{"formula": "cotunnite HfO2", "case": "Hf-site Pb (Pb_Hf), substituted fraction x = 1/8", "xc": "r2SCAN", "lattice parameter a [Å]": 5.569, "b [Å]": 3.350, "length of lattice vector c [Å]": 6.507, "average bond length at the dopant site (9 nearest neighbors) [Å]": 2.349, "volume change per atom [%]": 2.115}
{"formula": "hexagonal SrHOBr", "sg": "P63mc", "case": "O-site N (N_O), substituted fraction x = 1/8", "xc": "r2SCAN", "lattice parameter a [Å]": 4.207, "length of lattice vector c [Å]": 10.59, "⟨d_NN⟩ at the dopant site [Å]": 1.027, "volume change per atom [%]": 0.632}
{"formula": "Y2AgNi3Ge4", "sg": "C222", "case": "Al substituting for Ge (site 2 of 3), 1 in 12", "xc": "PBEsol", "lattice parameter a [Å]": 5.748, "b [Å]": 5.764, "length of lattice vector c [Å]": 9.837, "average bond length at the dopant site (4 nearest neighbors) [Å]": 2.381, "volume change per atom [%]": -0.009}
{"formula": "orthorhombic MgZn3O4", "sg": "Cmcm", "case": "Mg-site Al (Al_Mg), substituted fraction x = 1/4", "xc": "r2SCAN", "lattice parameter a [Å]": 7.840, "b [Å]": 7.757, "length of lattice vector c [Å]": 6.486, "average bond length at the dopant site (4 nearest neighbors) [Å]": 1.792, "volume change per atom [%]": -0.093}
{"formula": "Cs2CdNiF6", "sg": "Fm-3m", "case": "Ga substituting for Cd, 1 in 4", "xc": "PBEsol", "remark": "not the ground state", "lattice parameter a [Å]": 8.575, "average bond length at the dopant site (6 nearest neighbors) [Å]": 1.934, "volume change per atom [%]": -0.459}
{"formula": "ZrTeS4", "case": "Te-site Nb (Nb_Te) in a sheet, substituted fraction x = 1/6", "xc": "r2SCAN", "lattice parameter a [Å]": 3.730, "b [Å]": 6.509, "thickness between the outermost atoms [Å]": 2.962, "average bond length at the dopant site (6 nearest neighbors) [Å]": 2.522, "relative change in area per atom [%]": -1.530}
{"formula": "Y2Pt4Al3Ge", "sg": "P-4m2", "xc": "r2SCAN", "lattice parameter a [Å]": 4.162, "length of lattice vector c [Å]": 10.49}
{"formula": "ceria (CeO2)", "case": "O-site C (C_O), 3.85% C-doped", "xc": "PBEsol", "lattice parameter a [Å]": 5.414, "average bond length at the dopant site (4 nearest neighbors) [Å]": 2.426, "volume change per atom [%]": 0.866}
{"formula": "Y2ZrN3", "sg": "I4/mmm", "case": "La substituting for Y, 1 in 10", "xc": "r2SCAN", "lattice parameter a [Å]": 3.405, "length of lattice vector c [Å]": 14.40, "average bond length at the dopant site (6 nearest neighbors) [Å]": 2.505, "volume change per atom [%]": 1.915}
{"formula": "4H hexagonal Ag", "xc": "r2SCAN", "lattice parameter a [Å]": 2.899, "length of lattice vector c [Å]": 9.510, "experiment": "a = 2.886, c = 10 Å (diffraction)"}
{"formula": "Ti4MoAl3", "sg": "P4/mmm", "case": "Hg substituting for Al (site 2 of 3), 1 in 12", "xc": "r2SCAN", "lattice parameter a [Å]": 4.355, "length of lattice vector c [Å]": 6.779, "average bond length at the dopant site (12 nearest neighbors) [Å]": 2.878, "volume change per atom [%]": 0.810}
{"formula": "cubic U3Bi4", "sg": "I-43d", "case": "Bi-site Pb (Pb_Bi), 12.5% Pb-doped", "xc": "PBEsol", "lattice parameter a [Å]": 9.215, "average bond length at the dopant site (9 nearest neighbors) [Å]": 3.290, "volume change per atom [%]": -0.011}
{"formula": "rhombohedral Sc2In2Al3N7", "sg": "R-3m", "case": "N-site P (P_N) (next to 3 Al and 3 Sc), 14.3% P-doped", "xc": "r2SCAN", "lattice parameter a [Å]": 3.142, "length of lattice vector c [Å]": 55.68, "average bond length at the dopant site (6 nearest neighbors) [Å]": 2.510, "volume change per atom [%]": 8.582}
{"formula": "orthorhombic WO2", "sg": "Pbcn", "xc": "r2SCAN", "lattice parameter a [Å]": 4.906, "b [Å]": 5.696, "length of lattice vector c [Å]": 4.718, "density ρ [g/cm^3]": 10.87, "nearest-neighbor distance averaged over all atoms [Å]": 2.003, "mean W–neighbor distance (6 nearest neighbors) [Å]": 2.028, "experiment": "WO2 (MoO2 type, monoclinic, P21/c): density 10.82 g/cm³ (X-ray)"}
{"formula": "rhombohedral Mn2Ni3Ge", "sg": "R-3m", "xc": "r2SCAN", "lattice parameter a [Å]": 4.830, "length of lattice vector c [Å]": 11.22}
{"formula": "Cs3K2AgSb2", "sg": "R-3m", "case": "Au substituting for Ag, 1 in 4", "xc": "r2SCAN", "lattice parameter a [Å]": 6.262, "length of lattice vector c [Å]": 29.47, "average bond length at the dopant site (2 nearest neighbors) [Å]": 2.681, "volume change per atom [%]": -0.314}
{"formula": "orthorhombic CaVO3", "sg": "Pnma", "xc": "r2SCAN", "lattice parameter a [Å]": 5.316, "b [Å]": 7.524, "length of lattice vector c [Å]": 5.283, "experiment": "b = 7.521 Å (on the paper's own axes)"}
{"formula": "orthorhombic Pb3SnSSe3", "sg": "Amm2", "xc": "HSE06", "lattice parameter a [Å]": 4.294, "b [Å]": 12.17, "length of lattice vector c [Å]": 8.725}
{"formula": "MgCu2SnSe4", "sg": "P-42m", "case": "I substituting for Se, 1 in 16", "xc": "r2SCAN", "lattice parameter a [Å]": 5.845, "length of lattice vector c [Å]": 5.769, "average bond length at the dopant site (4 nearest neighbors) [Å]": 2.848, "volume change per atom [%]": 2.693}
{"formula": "orthorhombic Ga2Al5As7", "sg": "Imm2", "xc": "r2SCAN", "lattice parameter a [Å]": 4.014, "b [Å]": 28.09, "length of lattice vector c [Å]": 5.674}
{"formula": "keithconnite (Pd20Te7)", "case": "Pd-site Fe (Fe_Pd) (site 1 of 4), substituted fraction x = 1/20", "xc": "r2SCAN", "lattice parameter a [Å]": 11.92, "length of lattice vector c [Å]": 11.30, "average bond length at the dopant site (10 nearest neighbors) [Å]": 2.757, "volume change per atom [%]": -0.146}
{"formula": "tetragonal V4CrFe3", "sg": "P4/mmm", "xc": "r2SCAN", "remark": "doubtful", "lattice parameter a [Å]": 2.945, "length of lattice vector c [Å]": 11.83}
{"formula": "trigonal Mg3Zn5S5Te3", "sg": "P3m1", "case": "S-site Sb (Sb_S) (site 5 of 5), substituted fraction x = 1/15", "xc": "r2SCAN", "lattice parameter a [Å]": 4.104, "length of lattice vector c [Å]": 26.89, "average bond length at the dopant site (4 nearest neighbors) [Å]": 2.610, "volume change per atom [%]": 1.498}
{"formula": "hexagonal Zr6FeAl2", "sg": "P-62m", "xc": "r2SCAN", "lattice parameter a [Å]": 7.942, "length of lattice vector c [Å]": 3.319, "experiment": "a = 7.921, c = 3.36 Å (diffraction)"}
{"formula": "hexagonal TaNb2AlB8", "sg": "P6/mmm", "case": "Ta-site Ti (Ti_Ta), substituted fraction x = 1/4", "xc": "r2SCAN", "lattice parameter a [Å]": 3.050, "length of lattice vector c [Å]": 13.44, "average bond length at the dopant site (12 nearest neighbors) [Å]": 2.399, "volume change per atom [%]": -0.446}
{"formula": "monoclinic Hf5FeSb2", "sg": "C2/c", "xc": "r2SCAN", "lattice parameter a [Å]": 12.18, "b [Å]": 10.83, "length of lattice vector c [Å]": 5.560}
{"formula": "hexagonal Co6BGe2", "sg": "P-62m", "case": "Ge-site Si (Si_Ge), substituted fraction x = 1/6", "xc": "r2SCAN", "lattice parameter a [Å]": 6.305, "length of lattice vector c [Å]": 2.755, "average bond length at the dopant site (11 nearest neighbors) [Å]": 2.442, "volume change per atom [%]": -0.990}
{"formula": "TaIrAl", "sg": "P-62m", "case": "Ni substituting for Ir (next to 6 Al, 2 Ir and 3 Ta), 1 in 9", "xc": "r2SCAN", "lattice parameter a [Å]": 7.413, "length of lattice vector c [Å]": 2.915, "average bond length at the dopant site (11 nearest neighbors) [Å]": 2.663, "volume change per atom [%]": -0.722}
{"formula": "HfPdZn4", "sg": "P4/mmm", "xc": "r2SCAN", "lattice parameter a [Å]": 3.021, "length of lattice vector c [Å]": 9.977, "density ρ [g/cm^3]": 9.963, "nearest-neighbor distance averaged over all atoms [Å]": 2.665, "minimum nearest-neighbour distance [Å]": 2.619}
{"formula": "monoclinic In2HfSe3", "sg": "P21/m", "case": "In-site Zn (Zn_In) (6-fold site), substituted fraction x = 1/8", "xc": "rVV10", "lattice parameter a [Å]": 7.970, "b [Å]": 3.910, "length of lattice vector c [Å]": 10.75, "average bond length at the dopant site (6 nearest neighbors) [Å]": 3.158, "volume change per atom [%]": -2.140}
{"formula": "tetragonal Ga2Te5", "sg": "I4/m", "case": "Te-site Cd (Cd_Te) (4-fold site), substituted fraction x = 1/20", "xc": "r2SCAN", "lattice parameter a [Å]": 8.173, "length of lattice vector c [Å]": 6.896, "average bond length at the dopant site (4 nearest neighbors) [Å]": 2.986, "volume change per atom [%]": 0.190}
{"formula": "orthorhombic Fe6Co3Pt4Ni3", "sg": "Cmmm", "xc": "r2SCAN", "lattice parameter a [Å]": 7.308, "b [Å]": 7.368, "length of lattice vector c [Å]": 7.452}